Simulation summary

compound  space group  system  theory  remark  result  observed
orthorhombic Sc4N2Te3  #62  -  r2SCAN  -  unit-cell parameter a 6.839 Å; cell length b 11.24 Å; lattice constant c 10.62 Å  -
Pb3Sn2S3Te2  Cm  As substituting for S (next to 5 Pb and 1 Sn), 1 in 9  r2SCAN  -  unit-cell parameter a 14.24 Å; cell length b 4.329 Å; lattice constant c 10.88 Å; average distance from the dopant site to its 6 nearest neighbors 2.977 Å; ΔV_atom/V_atom -1.515 %  -
monoclinic wolframite-type CuWO4  #13  -  HSE06  not the ground state  unit-cell parameter a 4.731 Å; cell length b 5.507 Å; lattice constant c 5.086 Å; calculated density 7.845 g/cm3; average nearest-neighbour interatomic distance 1.851 Å; β angle of the conventional unit cell 95.86 deg  CuWO4 (distorted wolframite, P-1): density = 7.79 g/cm³ (single crystal, X-ray density, X-ray diffraction)
orthorhombic LaTaO4  -  -  PBEsol  -  unit-cell parameter a 3.941 Å; cell length b 14.66 Å; lattice constant c 5.602 Å  a = 3.931, b = 14.793, c = 5.618 Å (diffraction, on the paper's own axes)
rhombohedral Rb2K2BeAs2  #166  -  HSE06  -  unit-cell parameter a 5.771 Å; lattice constant c 26.88 Å; calculated density 2.622 g/cm3; average nearest-neighbour interatomic distance 2.890 Å; shortest interatomic distance 2.073 Å  -
Y4SiSeS2  P2/m  N substituting for S (site 1 of 2), 25% N  r2SCAN  -  unit-cell parameter a 6.824 Å; cell length b 3.952 Å; lattice constant c 6.935 Å; average distance from the dopant site to its 6 nearest neighbors 2.586 Å; ΔV_atom/V_atom -3.882 %  -
monoclinic Ga7As6Sb  #8  -  r2SCAN  -  unit-cell parameter a 7.026 Å; cell length b 4.056 Å; lattice constant c 23.31 Å  -
tetragonal Sc2ZrGa2  #127  -  r2SCAN  -  unit-cell parameter a 7.626 Å; lattice constant c 3.448 Å; calculated density 5.310 g/cm3; average nearest-neighbour interatomic distance 2.772 Å; shortest interatomic distance 2.652 Å  -
orthorhombic Pb2ScTaO6  #25  -  r2SCAN  -  unit-cell parameter a 4.025 Å; cell length b 8.141 Å; lattice constant c 4.216 Å  -
monoclinic HfTi2VO8  #8  S_O (site 2 of 8), site fraction 1/32  r2SCAN  -  unit-cell parameter a 12.39 Å; cell length b 3.892 Å; lattice constant c 6.554 Å; average distance from the dopant site to its 3 nearest neighbors 2.381 Å; ΔV_atom/V_atom 1.809 %  -
monoclinic In2GaP2As  #8  Sb_P (site 2 of 4), site fraction 1/12  r2SCAN  -  unit-cell parameter a 18.07 Å; cell length b 4.136 Å; lattice constant c 8.291 Å; average distance from the dopant site to its 4 nearest neighbors 2.740 Å; ΔV_atom/V_atom 1.803 %  -
rhombohedral Cs2InBiI6  #146  -  PBEsol  -  unit-cell parameter a 8.830 Å; lattice constant c 20.86 Å; calculated density 4.777 g/cm3; average nearest-neighbour interatomic distance 3.246 Å; average nearest-neighbor distance around Cs (CN = 6) 4.051 Å  -